{"compound": "monoclinic MnAsO4·H2O", "space_group": "#15", "method": "r2SCAN", "magnetic moment [μB/atom]": 0.00}
{"compound": "monoclinic FeLiF4", "space_group": "#13", "method": "r2SCAN", "maximum on-site magnetic moment [μB]": 3.94, "μ_0M_s [T]": 0.00, "energy of the lowest non-ferromagnetic order relative to the ferromagnetic state [meV per magnetic atom]": -19}
{"compound": "Be3BN3", "space_group": "P63cm", "method": "PBE", "mean atomic volume [A^3/atom]": 7.1}
{"compound": "rhombohedral NbYCa2O6", "space_group": "#148", "method": "r²SCANh", "calculated smallest direct gap [eV]": 5.32, "ρ_calc [g/cm^3]": 4.35, "energy above the convex hull of competing phases [meV atom⁻¹]": 36}
{"compound": "rhombohedral Mn3CoTlO8", "space_group": "#166", "method": "r²SCAN+rVV10, from the elastic constants", "vL (polycrystal) [km/s]": 4.63, "polycrystalline transverse sound velocity [km/s]": 2.57, "Debye characteristic temperature from elastic data [K]": 265}
{"compound": "rhombohedral TiMnLiI6", "space_group": "#146", "method": "PBEsol+DMFT at 600 K", "magnetic-ion contribution to the states at the poorer edge of that gap [%]": 85}
{"compound": "hexagonal GaCo3Ge2", "space_group": "#191", "method": "r2SCAN", "ρ_calc [g/cm^3]": 7.90, "energy above the convex hull of competing phases [meV atom⁻¹]": 10, "E_coh [eV atom⁻¹]": 4.25, "DOS at EF [per eV per atom]": 0.34}
{"compound": "K2ZnTe2", "space_group": "I4/mmm", "method": "HSE06", "calculated band gap [eV]": 2.99, "experiment": "K2ZnTe2 (Ibam): band gap 3.0 eV (powder, optical)"}
{"compound": "Ba2MgH6", "space_group": "P-3m1", "system": "start: HSE06", "method": "GW (G0W0 from HSE06)", "calculated band gap [eV]": 5.12}
{"compound": "monoclinic silver vanadium trioxide", "space_group": "#15", "method": "PBE", "formation energy from the elements [eV atom⁻¹]": -1.70}
{"compound": "CaPbO3", "space_group": "Pnma", "method": "r²SCANh", "calculated smallest direct gap [eV]": 1.78, "calculated band gap with SOC [eV]": 1.77, "ρ_calc [g/cm^3]": 7.26, "energy above the convex hull of competing phases [meV atom⁻¹]": 15}
{"compound": "rhombohedral B13C2", "method": "r2SCAN", "calculated band gap [eV]": 0.00}